Calculated properties

When Cr2Ti5HfN8 (space group I4/mmm) is calculated with r²SCAN (remark: not the ground state), the energy of formation is -1.67 eV per atom.

When a sheet of skippenite (Bi2Se2Te) (space group R-3m) (1 layer) is calculated with MACE-MPA-0+D3(BJ) (machine-learned potential), the cleavage energy is 0.39 J/m².

We ran LDA (VWN)+U on a sheet of CdCl2-type MnCl2 (3 ML) (remark: not the ground state) and found that its net moment is 1.67 μB per atom.

We ran PET-OMAD-S (machine-learned potential) on the (11-20) face of Al2GaIn2As5 (space group R3m) (t_film = 4.2 Å) and found that its surface energy is 0.54 J/m².

When InSbNi2O6 (space group R3) is calculated with PBEsol, the lattice constant a is 5.204 Å and the lattice constant c is 13.98 Å. Experimentally, it has a = 5.217, c = 14.017 Å (trigonal corundum-related Ni3TeO6 type, 295 K, hexagonal setting, X-ray powder diffraction).

We ran PBEsol on Pb_In (site 3 of 3) in ordered In1.5Ga0.5O3 (space group R3) (1 of 12 replaced) and found that its lattice constant a is 5.405 Å, its lattice constant c is 14.22 Å, its mean distance from the doped site to its 6 nearest neighbours is 2.300 Å and its change in volume per atom is 1.337 %.

We ran PBEsol on the (0001) face of CrSi2-type TaGe2 (t_film = 11.2 Å) and found that its density of states within about 0.2 eV of the Fermi level is 0.712 states/eV per atom.

We ran HSE03 on Cr substituting for V in WVS3Se (space group P3m1) (1 in 4) and found that its net spin moment of the cell is 2.977 μB and its largest spin moment on one atom is 2.226 μB.